DFT results

Experiment gives TiNiO3 (R-3) a saturation moment per atom of 0.446 μB (in a saturating field, 1.5 K, pulsed-field magnetisation). Within r2SCAN+U, TiNiO$_{3}$ (R3c) is found to have a net spin moment of 0.00 μ_B/atom.
Within r2SCAN+rVV10, TcMnTl$_{2}$Cl$_{6}$ (C2/m) is found to have a net spin moment of 0.00 μ_B/atom.
Within PBEsol, Zr$_{4}$Cs$_{3}$Se$_{8}$ (R3m) is found to have a net spin moment of 0.00 μ_B/atom.
Hg$_{2}$AgTe$_{2}$I (Imm2) was studied in r2SCAN+rVV10, where its net spin moment equals 0.00 μ_B/atom.
Within r2SCAN+rVV10, In$_{3}$AsSe$_{3}$ (Cmc2$_{1}$) is found to have a net spin moment of 0.00 μ_B/atom.
Na5SnSb4 (P4/m) was studied in PBE, where its net spin moment equals 0.00 μ_B/atom.
NaRbH$_{3}$ (Pm-3m) was studied in BEEF-vdW, where its net spin moment equals 0.20 μ_B/atom.
KIBr2 (P4/mmm) was studied in r2SCAN+rVV10, where its net spin moment equals 0.00 μ_B/atom.
Within r2SCAN+rVV10, Rh$_{3}$SBr$_{7}$ (P3m1) is found to have a net spin moment of 0.00 μ_B/atom.
InCaCl$_{4}$ (C2/m) was studied in r2SCAN+rVV10, where its net spin moment equals 0.00 μ_B/atom.
Within r²SCAN, Hf7Sn3B8 (P-6m2) is found to have a net spin moment of 0.00 μ_B/atom.
Within HSE06, SnInSbO$_{6}$ (Cm) is found to have a net spin moment of 0.00 μ_B/atom.
BeCeB (P-62m) was studied in r²SCAN, where its net spin moment equals 0.00 μ_B/atom.
CuRhH$_{3}$ (P3m1) was studied in r²SCAN, where its net spin moment equals 0.00 μ_B/atom.
KBO$_{2}$ (R-3c) was studied in r²SCAN, where its net spin moment equals 0.00 μ_B/atom.
TaTiH$_{3}$ (R3m) was studied in r²SCAN, where its net spin moment equals 0.00 μ_B/atom.